According to optB86b-vdW, a 2D sheet of 1T-hafnium disulfide (3-layer slab) has a valence band maximum below the vacuum level of 6.49 eV.
According to PBE0@PBE, the (11-20) surface of cadmium zinc telluride CdZnTe2 in R3m (t_film = 6.6 Å) has an electron affinity (EA) of 3.09 eV.
At the LDA level, SnGeSSe in R3m (remark: doubtful: it includes the strain energy of another functional's geometry) shows a formation energy of -0.39 eV per atom.
At the PBEsol+D3(BJ) level, the aluminum indium gallium arsenide AlIn2GaAs4 in P-42m shows an average volume per atom of 24.7 Å3/atom.
According to PBE, an antifluorite potassium oxide(110) slab (t_film = 11.2 Å) has a valence band maximum below the vacuum level of 2.50 eV.
At the PBE level, a VW2Ge2Si4(010) slab in Fmmm (t_film = 8.0 Å) shows an average nearest-neighbor distance of 2.543 Å, a slab thickness between the outermost nuclei of 7.083 Å and a separation of the closest pair of atoms of 2.467 Å.
At the rev-vdW-DF2 level, a sheet of HfPtS2Te2 in Pm (1 layer) shows a cleavage energy of 0.45 J m⁻².
According to PBEsol, a neutral Y vacancy in yttrium indium nitride YInN2 in R-3m (28 atoms/cell) has a total magnetization of the cell of 3.001 Bohr magnetons and a maximum atom-resolved spin moment of 0.223 Bohr magnetons.
According to r2SCAN, a Ga2AsSb(11-20) slab in P3m1 (t_film = 10.6 Å) has a surface energy γ of 0.47 J m⁻².
According to PBE, WSiC2 in R3m has an average volume per atom of 11.8 Å3/atom.
According to PBE0@PBE, stishovite (SiO2) in P42/mnm has a calculated minimum direct band gap of 7.900 eV. In the lab, it shows an optical gap of 8.75 eV (single crystal, 290 K, optical absorption threshold).
According to MACE-MPA-0 (machine-learned potential), N at the S position in B1 scandium monosulfide (substitution level 1/16) has a substitution energy of 0.29 eV.